First-principles data

lead zinc tin sulfide Pb$_{3}$Zn$_{2}$Sn$_{3}$S$_{8}$ [Cm] by GGA-PBEsol -> ΔE$_{f}$ -0.52 eV per atom
SrCu$_{2}$SiS$_{4}$ [I$\bar{4}$2m], (100)-oriented surface, thickness t = 9.2 Å by SG4 -> theoretical bandgap energy 1.50 eV; vs measured: bulk SrCu2SiS4 (P3121): band gap = 3.04 eV (powder, 295 K, diffuse reflectance)
Cs2KRbTeSe5 [Cm] by DFT-LDA -> electron effective mass m* 0.55 m₀
titanium carbide Ti$_{2}$C [P$\bar{3}$m1], (11$\bar{2}$0)-oriented surface, thickness t = 9.1 Å by GGA-PBEsol -> density of states within about 0.2 eV of the Fermi energy 0.986 states/eV per atom